Simulation summary

Crystal & Space group & System & Theory & Mean atomic volume [Å3/atom] & experimental value \\
\hline
LaNiY2 & P4mm & - & PBEsol & 26.1 & - \\
CsLi2O4V & I-42m & - & r2SCAN & 14.7 & - \\
Br4Cs2Pd & I4/mmm & - & PBEsol & 41.0 & - \\
RhAl3 & Cmcm & - & TPSS & 14.9 & - \\
AgAlSc2 & P4/mmm & - & vdW-DF2 & 20.8 & - \\
Hf3NbAl2 & C2/m & - & r2SCAN & 19.1 & - \\
Ag2S2Sr & I41/amd & - & PBEsol & 22.9 & - \\
CaGe2MgRh2 & P-3m1 & - & LDA & 17.3 & - \\
IrPd & P4/mmm & - & vdW-DF & 15.4 & - \\
Pd5Al & P4/mmm & - & HSE06 & 14.7 & - \\
Ga2Se3TeTl2 & R3m & +1.6% biaxial strain in the (0001) plane & HSE06+D3(BJ) & 28.1 & - \\
Mo2PtTi & Ama2 & - & PBEsol & 15.2 & - \\
Ca2IrAgN & P4/mmm & - & HSE06 & 19.5 & - \\
Co6Cu3NbTa2 & Immm & - & PBEsol & 12.0 & - \\
BeZn4SeTe4 & Imm2 & +1.5% biaxial strain in the (100) plane & PBEsol & 26.1 & - \\
NbAuAl & Cmcm & - & HSE06 & 16.6 & - \\
Be4SeTe3 & P-4m2 & at 2 GPa & HSE06 & 20.3 & - \\
AgNiRu2 & P4mm & - & SCAN & 13.5 & - \\
InLaOSe2 & Aem2 & - & HSE06 & 23.1 & - \\
AsLaPt & I41md & +3% biaxial strain in the (110) plane & OFR2 & 22.9 & - \\
As2CuGe & I-42d & - & HSE06 & 21.5 & - \\
AsB2P & P-4m2 & - & optB86b-vdW & 12.8 & - \\
CuLaO2 & P63/mmc & +0.5% biaxial strain in the (0001) plane & r2SCAN & 18.2 & unstrained CuLaO2 (R-3m): volume 18.10 Å³/atom (diffraction) \\
AlO4Sb & P3121 & - & SevenNet-0 (machine-learned potential) & 16.2 & - \\
CoMo2Pt5 & Amm2 & - & EAM (force field) & 14.9 & - \\
NiRuW2 & Pmm2 & - & PBEsol & 13.8 & - \\
AlNbZr & P63/mmc & - & WC & 18.4 & - \\
L12 CrNi3 & - & - & r2SCAN & 11.0 & - \\
As3Ga4P & P-43m & - & PET-MAD-S 1.6 (machine-learned potential) & 22.2 & - \\
AlSi2Y2 & Immm & -0.5% biaxial strain in the (001) plane & HISS & 20.0 & unstrained AlSi2Y2 (Immm): volume 20.17 Å³/atom (diffraction) \\
Ag3AuInSn & P3m1 & - & N12 & 19.2 & - \\
BaSn2 & P-3m1 & - & PBEsol & 34.3 & volume 34.65 Å³/atom (293 K, diffraction) \\